We ran r2SCAN+rVV10 on SiAs4Se8 (space group P1) and found that its shear modulus μ is 14 GPa and its Young's modulus E is 34 GPa. When the Fe7Si4O16(10-1) surface (space group P21/c) is calculated with r²SCAN, the γ_surf is 0.77 J/m². When Eu4Bi2O (space group I4/mmm) is calculated with r²SCAN, the density ρ is 8.35 g cm⁻³, the energy relative to the most stable decomposition products is -37 meV/atom, the cohesive energy of the solid is 3.99 eV atom⁻¹ and the Fermi-level density of states is 0.07 per eV per atom. We ran r²SCAN on Nb3GeC (space group Cmcm) and found that its bulk modulus B0 is 220 GPa. When C_i in SrZnBi2 (space group I4/mmm) is calculated with r2SCAN+rVV10, the interstitial carbon binding energy is -3.64 eV, the ΔV on adding one C atom is 21.0 Å^3 and the ΔM_tot of the cell on adding one C atom is 0.00 μB. We ran HSEsol on Ag2GaBSe4 (space group I-4) and found that its calculated electronic band gap is 1.96 eV. When LiSbSe2 (space group I41/amd) is calculated with HSE06, the calculated electronic band gap is 0.00 eV. We ran r²SCAN on La2W2O9 (space group P-1) and found that its shear modulus μ is 43 GPa and its Young's modulus E is 112 GPa. When Sr3Al2O6 (space group I-4) is calculated with HSE06, the magnetization M is 0.00 μ_B/atom. When Na_i in ZrSnO4 (space group Cmmm) is calculated with a hydrogen-like model (on r2SCAN's band mass) (remark: a hydrogen-like estimate), the donor ionization energy is 0.02 eV and the min(ET − EV, EC − ET) for the deepest defect level is 0.02 eV. When Mg2FeIr5B2 (space group P4/mbm) is calculated with r2SCAN+rVV10, the maximum magnetic moment on an individual atom is 3.25 μB, the net magnetization is 0.00 T, the magnitude of the spin polarisation of the Fermi-level density of states is 0.00 % and the energy change from FM to the most stable non-FM ordering is -27 meV per magnetic atom. When Sr2CaTeO6 (space group P21/c) is calculated with HSE06 with spin-orbit coupling where it matters, over all directions, the conduction-band effective mass is 0.49 m₀. We ran HSE06 on TbH2Br (space group R-3m) (remark: 4f levels left out) and found that its calculated electronic band gap is 2.39 eV. When CdZn23Ga24O24N24 (space group Cm) is calculated with HSE06, the calculated band gap with SOC is 1.70 eV. When HfSnO4 (space group Cmmm) is calculated with DD-RSH-CAM with spin-orbit coupling, the calculated difference between the lowest direct and fundamental band gaps (E_dir − Eg) in DD-RSH-CAM is 0.00 eV. We ran r²SCAN on B33 ZrNi (space group Cmcm) and found that its bulk modulus B0 is 147 GPa. When interstitial Mg in LaIrO3 (space group Pnma) is calculated with r²SCAN (remark: with the framework broken), the interstitial magnesium binding energy is -0.77 eV. When Ca2Pt3Si (space group R-3m) is calculated with r2SCANh, the magnetization M is 0.00 μ_B/atom. When RbAg4In8 (space group I4/mmm) is calculated with r²SCAN, the volume is 23.6 Å³/atom. When the Sc2Ta3Ge4(110) surface (space group P21/c) is calculated with r²SCAN, the γ_surf is 1.96 J/m². We ran r2SCAN+rVV10 on Ba3(BO3)As (space group P63/mmc) and found that its volume is 22.7 Å³/atom. In the lab, Ba3(BO3)As (P63/mmc) shows a volume of 22.50 Å³/atom (diffraction). We ran r²SCAN on V_Sn^{0} in Sr3Rh4Sn4 (space group I-43m) (Sn-rich) and found that its defect formation enthalpy ΔHf is 2.79 eV. When Sn3Se (space group Pmm2) is calculated with RPBE (remark: on (010)), the electrochemical double layer capacitance per unit area at the RPBE level is 15.2 μF/cm² and the E_pzc from RPBE is -0.75 V. We ran HSE06 on NaMg6GaO8 (space group P4/mmm) and found that its calculated electronic band gap is 4.52 eV.